vdW-DF3-opt1 gives HgGaCl$_{4}$ (P$\bar{1}$) a volume of 26.0 Å³/atom. HSE12s+SOC predicts that orthorhombic platinum monogermanide has a volume of 16.1 Å³/atom. Measurements on it find a volume of 16.14 Å³/atom (diffraction). AM05 predicts that AlSiAs (Cm) has a volume of 22.1 Å³/atom. DFT (LDA) gives Cd$_{4}$MgTe$_{5}$ (I$\bar{4}$m2) a volume of 33.5 Å³/atom. DFT-PBEsol predicts that CsRb2At3 (P-3m1) (+1% biaxial strain in the (0001) plane) has a volume of 54.8 Å³/atom. MACE-MPA-0 (machine-learned potential) gives PtNiCoAl$_{3}$ (P4mm) a volume of 12.7 Å³/atom. SOGGA11 gives Sr$_{4}$MgS$_{5}$ (I4/mmm) a volume of 26.5 Å³/atom. DFT-PBEsol predicts that MgZn$_{4}$O$_{5}$ (C2/m) has a volume of 9.6 Å³/atom. DFT (LDA) predicts that Na$_{2}$HgSiSe$_{4}$ (I$\bar{4}$2m) has a volume of 26.7 Å³/atom. LAK gives Ru$_{4}$Al$_{3}$Sn (Pmmm) a volume of 14.5 Å³/atom. MACE-MPA-0 (machine-learned potential) predicts that Cu6SeS3 (R3) has a volume of 16.1 Å³/atom. PET-OMat-S (machine-learned potential) gives NaLaAuSb (F-43m) a volume of 27.1 Å³/atom.